* Zn3CdSSe2Te (space group Ima2): r2SCAN meta-GGA formation energy from the elements -0.73 eV/atom
* In2Sc9Zr (space group P4/mmm): AM05 (remark: doubtful: it includes the strain energy of another functional's geometry) formation energy from the elements -0.20 eV/atom
* LuSc2CuO6 (space group P-1): HSE06 hybrid DFT formation energy from the elements -2.86 eV/atom
* BaGa2Ni3 (space group P-1): DFT (PBEsol) formation energy from the elements -0.32 eV/atom
* N2PW3 (space group P-62c): SevenNet-l3i5 (machine-learned potential) formation energy from the elements -0.06 eV/atom
* Ag5Cu4 (space group I4/mmm): MACE-MPA-0 (machine-learned potential) formation energy from the elements 0.04 eV/atom
* Au5Ca4In (space group P4/mmm): PET-MAD-S 1.6 (machine-learned potential) formation energy from the elements -0.72 eV/atom
* CdNa2Se4Si (space group I-42m): AM05 formation energy from the elements -0.81 eV/atom
* Al3Hf3Ir2Rh (space group P-62m): HSE06 hybrid DFT (remark: doubtful: it includes the strain energy of another functional's geometry) formation energy from the elements -1.06 eV/atom
* Fe4Pd3Pt2 (space group Imm2): r2SCAN meta-GGA formation energy from the elements -0.18 eV/atom
* Mg2Pt (space group I4/mcm): HSE06 hybrid DFT (remark: doubtful: it includes the strain energy of another functional's geometry) formation energy from the elements -0.80 eV/atom; vs experiment: formation enthalpy -196 kJ/mol, or -0.676 eV per atom (at 298 K, by solution calorimetry)
* ordered LaAs0.5Sb0.5 (space group P4/mmm): HSE06 hybrid DFT (remark: doubtful: it includes the strain energy of another functional's geometry) formation energy from the elements -1.62 eV/atom
* ScHfZr5Ti (space group Amm2): MACE-MPA-0 (machine-learned potential) formation energy from the elements 0.02 eV/atom
* CMg2Rh6 (space group Fm-3m): r2SCAN+D3(BJ) formation energy from the elements -0.30 eV/atom
* Ca2HfO6Pb (space group P21/c): DFT (PBEsol) formation energy from the elements -2.62 eV/atom
* Co2NiPd3Ti6 (space group Cmmm): SevenNet-l3i5 (machine-learned potential) formation energy from the elements -0.50 eV/atom